Simulation summary

| Compound | Symmetry | Case | Method | Remark | Result | lab value |
|---|---|---|---|---|---|---|
| CaMg14Ta | P-6m2, no. 187 | - | rev-vdW-DF2 | - | electronic density of states near the Fermi level (within about 0.4 eV) 0.593 states/eV per atom | - |
| ordered In0.2Ga0.8P | Imm2, no. 44 | uniaxial strain ε = +4.5% along [100] | PBE | - | volume per atom 22.4 Å^3/atom | - |
| NaOH | P4/nmm | - | r2SCAN | doubtful: it includes the strain energy of another functional's geometry | total energy with respect to the Cmcm structure 33.22 meV/atom | - |
| AgSbS2 | R-3m, no. 166 | - | PBE | without LO-TO splitting | highest Γ-point phonon frequency 239 cm⁻¹ | - |
| GaIn2AsSb2 | Imm2, no. 44 | - | r2SCAN | - | ΔEf -0.26 eV per atom | - |
| CrPSe4 | - | 2D sheet, under an in-plane biaxial strain of -2.4% | PBEsol | - | largest on-site spin moment 2.638 μ_B; strain energy Es 9.642 meV/atom; average in-plane stress σ2D (+ tensile, − compressive) -1.835 N/m | - |
| NiZnGa4 | C2/m | -2.25% biaxial strain in the (001) plane, other dimensions held | PBEsol | - | average nearest-neighbor distance 2.409 Å; shortest center-to-vertex distance in the Zn coordination polyhedron 2.510 Å; d_max from Zn to its first coordination shell 2.632 Å | - |
| NiPt | P-6m2 | - | PBEsol | - | total magnetic moment per atom 0.51 μ_B/atom | Ni0.5Pt0.5 (alloy, Fm-3m): saturation moment per atom = 0.22 μB (average moment per atom) |
| SrSn3 | Pm-3m, no. 221 | - | SevenNet-l3i5 (machine-learned potential) | - | volume per atom 28.8 Å^3/atom | - |
| ordered Zr0.75Ti0.25Se2 | I-42m, no. 121 | - | PBEsol | - | ΔEf -1.04 eV per atom | - |
| YGaAlN3 | Amm2, no. 38 | - | PBE | doubtful: it includes the strain energy of another functional's geometry | ΔEf -0.69 eV per atom | - |
| WO2 | P42/mnm, no. 136 | cell parameters taken from PbO2 | PBEsol | - | electronic density of states near the Fermi level (within about 0.2 eV) 1.133 states/eV per atom | - |